Computed values

When monoclinic PbHfSi4N8 [Pm] is calculated with GFN1-xTB (tight binding), the electron effective mass m* is 1.74 mₑ.
When GaV2N MAX phase (under uniaxial strain of +1% in the [0001] direction) is calculated with DFT (PBEsol), the density of states N(E) averaged over approximately EF ± 0.2 eV is 0.790 states/eV per atom, the E_strain is 0.817 meV/atom and the uniaxial stress σ (positive in tension) is 2.075 GPa.
When monoclinic hafnium ruthenium nickel silicide HfRu2NiSi4 [Pm] (under uniaxial strain of +0.5% in the [001] direction) is calculated with r2SCAN meta-GGA, the lattice constant a is 6.011 angstrom, the b lattice parameter is 3.071 angstrom, the c is 6.219 angstrom, the crystal density is 7.983 g/cc, the avg. NN distance rNN is 2.357 angstrom and the shortest center-to-vertex distance in the Ru coordination polyhedron is 2.436 angstrom.
We ran rSCAN on rhombohedral ordered Hf0.5Zr0.5O2 [R-3m] and found that its ΔEf is -3.82 eV/atom.
We ran DFT-LDA on cubic Li3Ag intermetallic [Fm-3m] and found that its bulk modulus B0 is 33 GPa.
When trigonal cadmium manganese sulfide CdMnS2 [P3m1] is calculated with SevenNet-0 (machine-learned potential) (remark: not the ground state), the softest optical mode frequency at q = 0 (negative if unstable) is 54.18 cm⁻¹.
When cubic ordered GaSb0.75P0.25 [P-43m] (in the unit cell of In4Sb3P) is calculated with HSEsol, the calculated band-gap energy is 0.00 eV.
When Ag3AsO4 [P-43n] (on the lattice of Ag3PO4) is calculated with MACE-MPA-0 (machine-learned potential) (remark: without LO-TO splitting), the highest Γ-point phonon frequency is 721 cm⁻¹.
When a two-dimensional crystal of molybdenum sulfide MoS2 (uniaxially strained in-plane by +1.5%, normal to a shortest lattice vector) is calculated with REBO (force field) (remark: without LO-TO splitting), the highest Γ-point phonon frequency is 501 cm⁻¹.
Experiment gives SiO2 (phase not stated) a band gap of 9.0 eV (indirect). When moganite (SiO2) [C2/c] is calculated with PBE0@PBE, the calculated band-gap energy is 8.41 eV.
When trigonal ordered ZnS0.75Se0.25 [P3m1] is calculated with r²SCAN+D4 (remark: without LO-TO splitting), the highest Γ-point phonon frequency is 342 cm⁻¹.
We ran r2SCAN meta-GGA on hexagonal CoCu intermetallic [P-6m2] (remark: doubtful: it includes the strain energy of another functional's geometry) and found that its ΔEf is 0.12 eV/atom.
When rhombohedral CdY2P2Br2 [R3m] is calculated with HSE06 hybrid DFT, the calculated lowest direct band-gap energy E_dir is 1.253 eV.
When orthorhombic tungsten chromium oxide W2CrO9 [Cmmm] is calculated with PET-OMat-S (machine-learned potential), the polycrystalline shear modulus in the Voigt-Reuss-Hill approximation is 86.17 GPa, the VRH-averaged elastic modulus E is 209.2 GPa, the VRH Poisson's ratio is 0.214, the isotropic aggregate VP is 6.771 km s⁻¹, the aggregate shear-wave velocity VS is 4.083 km s⁻¹ and the elastic Debye temperature θD is 543.9 K.
When Mg3S2Se [P3m1] (at 3 GPa) is calculated with vdW-DF, the mean atomic volume is 24.1 Å³/atom.
We ran GFN1-xTB (tight binding) on monoclinic ZrSi5N8 [Pm] (in the unit cell of TiSi5N8) and found that its calculated band-gap energy is 1.66 eV.
We ran DFT (PBE) on TaReSe4 [P-6m2] and found that its density of states N(E) averaged over approximately EF ± 0.2 eV is 0.748 states/eV per atom.
When tetragonal cobalt nickel germanide CoNi2Ge6 [I4/mmm] (+1% equibiaxial strain in (001)) is calculated with r2SCAN meta-GGA, the density of states N(E) averaged over approximately EF ± 0.2 eV is 0.361 states/eV per atom.
As measured, AuO2F6 (P-1) has a = 4.933, b = 4.973, c = 5.006 Å (diffraction, on the paper's own axes). We ran r²SCAN+D3(BJ) on triclinic AuO2F6 [P-1] (under uniaxial strain of -2% in the [100] direction) and found that its lattice constant a is 4.626 angstrom, its b lattice parameter is 4.981 angstrom, its c is 5.114 angstrom, its crystal density is 5.096 g/cc, its avg. NN distance rNN is 1.751 angstrom and its shortest center-to-vertex distance in the Au coordination polyhedron is 1.915 angstrom.
When trigonal sodium manganese iron oxide Na14MnFeO9 [P3] is calculated with PBE+U, the mean atomic volume is 15.0 Å³/atom.
We ran WC on SrPbCl4 [R-3m] and found that its calculated band-gap energy is 4.05 eV.
When trigonal ordered MoS1.75Se0.25 [P3m1] (-4.5% equibiaxial strain in (0001)) is calculated with PBE+D3(BJ), the mean atomic volume is 16.3 Å³/atom.
Experiment gives unstrained TiGe2 (Fddd) a band gap of 0 eV (metallic, no gap). When C54 TiGe2 (uniaxial [010] strain of +1.5%, laterally clamped) is calculated with DFT (PBE), the calculated band-gap energy is 0.00 eV.
We ran DFT (PBE) on monoclinic gallium aluminum nitride Ga5AlN6 [Cm] (uniaxial [010] strain of -3.6%, laterally clamped) and found that its electron effective mass m* is 0.20 mₑ.
When monoclinic tantalum tungsten silicide TaWSi4 [C2/m] is calculated with DFT (PBE), the lattice constant a is 8.656 angstrom, the b lattice parameter is 3.258 angstrom, the c is 6.520 angstrom, the crystal density is 9.298 g/cc, the avg. NN distance rNN is 2.650 angstrom and the conventional unit cell angle β is 112.0 °.
We ran DFT (PBEsol) on tetragonal niobium sulfide Nb2S5 [I4/mmm] (external pressure of 6 GPa) and found that its mean atomic volume is 24.3 Å³/atom.
Measurements on Mg2Si (Fm-3m) find a highest zone-centre phonon of 266.9 cm⁻¹ (300 K, infrared-active TO mode). When cubic magnesium silicide Mg2Si [Fm-3m] is calculated with PBE+D3(BJ) (remark: without LO-TO splitting), the highest Γ-point phonon frequency is 296 cm⁻¹.
We ran DFT (PBEsol) on Ce3Tl [Pm-3m] and found that its lattice constant a is 4.710 angstrom, its crystal density is 9.929 g/cc, its avg. NN distance rNN is 3.330 angstrom, its shortest center-to-vertex distance in the Tl coordination polyhedron is 3.330 angstrom and its distance from thallium to the furthest atom in its first coordination sphere is 3.330 angstrom.
We ran DFT-LDA on trigonal AlBaSiH [P3m1] (-0.5% equibiaxial strain in (0001)) and found that its mean atomic volume is 19.8 Å³/atom.
When monoclinic Pd3PtGe2V2 [Pm] is calculated with r2SCAN meta-GGA, the total DOS at the Fermi energy is 0.656 states/eV per atom, the spin polarization around the Fermi energy is 52.34 % and the largest atomic spin magnetic moment is 1.718 μB.
When a two-dimensional crystal of lithium bromide LiBr is calculated with DFT (PBEsol) (remark: doubtful), the lattice constant a is 4.278 angstrom.
We ran r2SCAN meta-GGA on orthorhombic tantalum niobium molybdenum phosphide TaNbMoP3 [Amm2] (uniaxial [100] strain of +2%, laterally clamped) and found that its calculated band-gap energy is 0.00 eV.